formula	space group	system	functional	remark	result	experiment
ordered W0.5Mo0.5 (100) surface	No. 65	film thickness 9.4 Å	PBE	-	work function 4.0 eV	-
VSn2 (010) surface	No. 70	film thickness 9.5 Å	PBEsol	-	work function 4.2 eV	-
akimotoite (MgSiO3)	No. 148	(10-11) surface, film thickness 7.8 Å	PBE	-	ionization energy 5.4 eV	-
Zn2Te3O8	C2/c	-	SCAN	doubtful: it includes the strain energy of another functional's geometry	energy of formation -1.3 eV/atom	formation enthalpy -1722 kJ/mol (powder, 298.15 K, acid-solution calorimetry in 5 N HCl)
ordered Hg0.5Cd0.5Se (11-20) surface	No. 156	film thickness 4.4 Å	HSEsol	-	calculated band gap 2.5 eV	-
GaAlO3	No. 148	neutral aluminum monovacancy (V_Al), 40-atom supercell	PBE	-	net spin moment of the cell 3 μB; largest spin moment on one atom 0.388 μB	-
GaSe	P-6m2	sheet, 1 layer	PBE+D3(BJ)	-	mean electron mass 0.16 m_e	-
Ga2AlAs3 (010) surface	No. 44	film thickness 12.1 Å	PBEsol	-	electron affinity 4.3 eV	-